Calculated properties

GGA-PBEsol run on Sb2PCl (space group P3m1), under 1.5 GPa pressure finished: volumetric strain = -3.131 %
LDA run on NaMnBi (space group P4/nmm) finished: net spin moment = 0.00 μ_B/atom
rigid-ion Morse (force field) run on GeSiO4 (space group Cmmm), +2.4% uniaxial strain along [100] finished: average volume per atom = 9.0 Å^3/atom
PET-OMAD-S (machine-learned potential) run on MgLaTl (space group P-62m), -0.8% uniaxial deformation along [11-20] finished: average volume per atom = 27.3 Å^3/atom [measured: unstrained MgLaTl (P-62m): volume = 28.07 Å³/atom (diffraction)]
PET-MAD-S 1.6+D3(BJ) (machine-learned potential) run on Sn2Ge2SSe7 (space group Cm) finished: average volume per atom = 24.1 Å^3/atom
GGA-PBEsol run on HfZrNbN3 (space group I4mm), (110) biaxial strain, ε = +2% finished: calculated E_gap = 0.00 eV
GGA-PBE run on HfAlC2 (space group R-3m) finished: a-axis lattice constant = 3.231 Å, lattice parameter c = 15.04 Å, crystallographic density Dx = 8.412 g cm⁻³, average distance from each atom to its closest neighbor = 2.233 Å, minimum first-shell distance around Al = 2.219 Å, longest Al bond length in the first coordination shell = 2.219 Å
r²SCAN run on trirutile-type Li2TiF6, -1.5% uniaxial deformation along [100] (remark: without LO-TO splitting) finished: highest Γ-point phonon frequency = 711 cm-1
GGA-PBE run on ordered MgZr0.5Ti0.5O3 (space group Fm-3m) finished: calculated E_gap = 1.06 eV
LAK run on hexagonal Gd2O2S finished: highest spin magnetic moment among all atomic sites = 6.703 μB [measured: ordered moment = 6.78 μB (powder, for Gd, 1.8 K, magnetisation plateau above 12 T)]
GW (G₀W₀@PBE) run on wurtzite ZnO (space group P63mc) finished: calculated direct band gap = 1.831 eV [measured: band gap = 3.2 eV (bulk)]
EAM (force field) run on β-AlNi, +4.5% equibiaxial strain in (111), other strain components zero (remark: without LO-TO splitting) finished: highest Γ-point phonon frequency = 315 cm-1